First-principles data

Calculations on HfSi7C8 (Pm) with GFN1-xTB (tight binding) yield a theoretical band-gap energy of 1.46 eV.
With PET-OMat-S (machine-learned potential), we obtain for CuZr (Pm-3m) (+1% biaxial strain in the (111) plane) an E_strain of 1.825 meV/atom and a half-trace of the in-plane stress tensor (compression negative) of 1.706 GPa.
Calculations on ZrHfGe2O8 (I-4) with HSE06@PBE yield a theoretical band-gap energy of 5.89 eV.
With optB88-vdW, we obtain for 2H-WSSe (P63mc) (-1% biaxial strain in the (0001) plane) an atomic volume of 19.4 Å³ per atom.
Calculations on Mg4GeSiO8 (C2/m) with MACE-MPA-0 (machine-learned potential) (remark: without LO-TO splitting) yield a highest optical phonon frequency at Γ of 679 cm-1.
Calculations on CoAl (R-3m) (+2% biaxial strain in the (0001) plane, other dimensions held) with GGA-PBEsol yield a magnetic moment per atom of 0.33 μ_B/atom.
Calculations on CsPbBr3 (Amm2) (+2.4% uniaxial strain along [010]) with GGA-PBE (remark: doubtful: the result may have an error that comes from the set-up or the analysis) yield a CBM effective mass of 0.27 m_e.
With GGA-PBE, we obtain for wurtzite mercuric telluride (in the unit cell of CdTe) a C44 of 10.48 GPa, a νH of 0.347, a polycrystalline P-wave velocity of 2.676 km s⁻¹, a S-wave velocity of the polycrystalline material of 1.294 km s⁻¹ and a θD from the mean sound velocity of 130.8 K. Measurements on unstrained HgTe (F-43m) find a Poisson's ratio of 0.344 (isotropic average of measured elastic constants) and a longitudinal speed of sound of 2.76 km/s (298 K). Measurements on unstrained HgTe (sphalerite, F-43m) find a Debye temperature of 144 K (0 K).
With LDA, we obtain for Pd2HfTe4Se2 (P3m1) (-1.6% (0001) biaxial strain) a theoretical band-gap energy of 0.00 eV.
With r²SCAN, we obtain for Al4Au4ZrBa (P4mm) a density of electronic states g(E) within roughly 0.2 eV on either side of the Fermi level of 0.471 states/eV per atom.
With GGA-PBEsol, we obtain for Sn5Ge3 (P-43m) (-1.2% (001) biaxial strain) an atomic volume of 29.7 Å³ per atom.
Calculations on Mg5Hg (P2/m) with GGA-PBE yield a formation enthalpy of -0.11 eV/atom.
With PBE+SOC, we obtain for Hf (Fm-3m) a density of electronic states g(E) within roughly 0.2 eV on either side of the Fermi level of 1.514 states/eV per atom.
Calculations on wurtzite aluminium arsenide with MS2 yield a frequency of the lowest Γ-point optical mode (negative values denote imaginary frequencies) of 73.68 cm-1.
Calculations on TiSi2O6 (C222) (+1.2% (100) biaxial strain) with LDA yield a length of lattice vector a of 5.059 angstrom, a cell length b of 9.481 angstrom, a unit-cell parameter c of 5.868 angstrom, a density of 2.360 g cm⁻³, an average distance from each atom to its closest neighbor of 1.638 angstrom and a shortest O–neighbor distance in the first coordination shell of 1.611 angstrom.
With r²SCAN, we obtain for Ru3LaGeSi (P6/mmm) (remark: doubtful: it includes the strain energy of another functional's geometry) a total energy with respect to the P-6c2-ordered phase of -8.727 meV/atom.
With SevenNet-0 (machine-learned potential), we obtain for Al2CuIr (P63mc) (ε_[1-100] = +1.2%, uniaxial) an E_strain of 0.618 meV/atom and a longitudinal stress in uniaxial tension (+) or compression (−) of 1.108 GPa.
With GGA-PBE, we obtain for In9NiCoK (P-6m2) (-2.4% (10-10) biaxial strain) an E_strain of 7.199 meV/atom and a half-trace of the in-plane stress tensor (compression negative) of -2.091 GPa.
Calculations on InScN2 (R-3m) (uniaxial ε_[0001] = -2.25%, ε⊥ = 0) with HSE03 yield a theoretical band-gap energy of 3.01 eV.
Calculations on FeIn3Li4O8 (C2/m) with PBE+U yield a length of lattice vector a of 10.71 angstrom, a cell length b of 6.324 angstrom, a unit-cell parameter c of 5.489 angstrom and a lattice angle β of the conventional cell of 110.0 deg.
Calculations on Sn2Hg (Fm-3m) with GGA-PBE yield an atomic volume of 30.5 Å³ per atom.
Calculations on ZnTe (F-43m) (+2.4% biaxial strain in the (001) plane) with MS2 yield a theoretical band-gap energy of 1.39 eV. As measured, unstrained ZnTe (F-43m) has a band gap of 2.26 eV.
With PBEsol+SOC, we obtain for a nanosheet of cuprous bromide (CuBr) an ionisation energy of 5.20 eV.
With GFN1-xTB (tight binding), we obtain for SnSi5 (P3m1) (remark: without LO-TO splitting) a highest optical phonon frequency at Γ of 466 cm-1.